alpha-quartz silica, under uniaxial strain of +3% in the [11̄00] direction by PBEsol -> calculated smallest direct gap 5.892 eV; vs lab value: unstrained SiO2 (P42/mnm): optical gap 8.75 eV (single crystal, 290 K, optical absorption threshold)
SrO2 (space group I4/mmm) by GLLB-SC (remark: doubtful) -> hole mass (harmonic mean over directions) 3.345 m_e
orthorhombic ordered CdS₀.₂₅Se₀.₅Te₀.₂₅ (space group Pmm2) by r2SCAN+rVV10 -> density of states within about 0.2 eV of the Fermi level 0.096 states/eV per atom
orthorhombic CoMnSi (space group Pnma) by r2SCAN -> density of states within about 0.4 eV of the Fermi level 0.279 states/eV per atom, spin polarisation near the Fermi level -3.75 %, largest spin moment on one atom 3.417 μB; vs lab value: ordered moment 3 μB (TiNiSi type, for Mn, approximate)
α-C₂SiTi₃, (112̄0)-plane biaxial strain: +1.5% by PBE -> volume 12.4 Å³/atom; vs lab value: unstrained C2SiTi3 (P63/mmc): volume 11.89 Å³/atom (diffraction)
trigonal Al₆AsP₅ (space group P3m1) by PBE -> volume 21.3 Å³/atom
orthorhombic Si₂TiV (space group Cmmm) by PET-MAD-S 1.6 (machine-learned potential) -> shear modulus (Hill average) 65.51 GPa, Young's modulus (Hill average) 171.0 GPa, Poisson's ratio (Hill average) 0.305, longitudinal speed of sound in a polycrystal 7.022 km/s, transverse speed of sound in a polycrystal 3.719 km/s, elastic Debye temperature 518.7 K
monoclinic NbSe₄V (space group P2₁/c) by LDA -> density of states within about 0.4 eV of the Fermi level 0.693 states/eV per atom, spin polarisation near the Fermi level 31.80 %, largest spin moment on one atom 1.412 μB
monoclinic Al₅Cu₃ (space group Pm), under uniaxial strain of +2% in the [100] direction by EAM (force field) -> volume 15.1 Å³/atom
trigonal ordered Ge₀.₅Si₀.₅N (space group P3m1) by PET-OMat-S+D3(BJ) (machine-learned potential) -> lowest optical phonon at the zone centre (negative if imaginary) 145.0 cm⁻¹
orthorhombic N₂VZr (space group Imm2) by PBEsol -> energy of formation -1.33 eV/atom
LuGaSn (space group Imma) by PBE -> density 8.659 g/cm³, mean distance to the nearest neighbour 2.904 Å, lattice constant a 5.317 Å, lattice constant b 6.553 Å, lattice constant c 8.001 Å, mean distance from the Ga site to its 8 nearest neighbours 2.905 Å
cubic NaSb (space group F4̄3m) by MS2 (remark: doubtful: it includes the strain energy of another functional's geometry) -> energy of formation 0.75 eV/atom; vs lab value: NaSb (P21/c): formation enthalpy -66.2 kJ/mol
orthorhombic ordered Si₀.₅Ge₀.₅ (space group Pmma) by r2SCAN -> volume 21.3 Å³/atom
trigonal ordered MoS₀.₅SeTe₀.₅ (space group P3m1) by PBE0 -> calculated smallest direct gap 1.934 eV
Ga2AsBi (space group P-4m2) by r2SCAN -> lattice constant a 5.265 Å, lattice constant c 3.274 Å, density 7.747 g/cm³, mean distance to the nearest neighbour 2.725 Å, shortest distance from Bi to its first shell of neighbours 2.882 Å, longest distance from Bi to its first shell of neighbours 3.368 Å
tetragonal CoS₄Sn₂Zn (space group P4/mmm) by PET-OMat-S (machine-learned potential) -> lowest optical phonon at the zone centre (negative if imaginary) -124.0 cm⁻¹
hexagonal Rb3Sb (space group P63/mmc), -1.5% uniaxial strain along [1-100] by revPBE+D3 -> calculated band gap 0.23 eV; vs lab value: Rb3Sb (cubic, Li3Bi type, Fm-3m): band gap 1.0 eV (p-type)
TiSnSe4, sheet by PBE -> work function 5.79 eV
orthorhombic H₄MgSr (space group Cmc2₁), under an applied pressure of 2 GPa by PBE -> volume 11.9 Å³/atom
Si2CGe (space group Pmn21), -2.25% biaxial strain in the (001) plane by PBE -> lattice constant a 3.360 Å, lattice constant b 7.006 Å, lattice constant c 4.995 Å, density 3.977 g/cm³, mean distance to the nearest neighbour 2.016 Å, shortest distance from C to its first shell of neighbours 1.901 Å
tetragonal HfGeO₄ (hafnium germanate) (space group P4̄m2) by HSE06 -> calculated band gap 2.42 eV
rhombohedral ordered InP₀.₄As₀.₄Sb₀.₂ (space group R3m) by LDA -> volume 27.7 Å³/atom
InBiSb4Se6Te3, sheet, +4.8% biaxial strain in its plane by PET-MAD-S 1.6 (machine-learned potential) -> energy relative to the unstrained cell 20.62 meV/atom, mean in-plane stress, positive in tension 2.073 N/m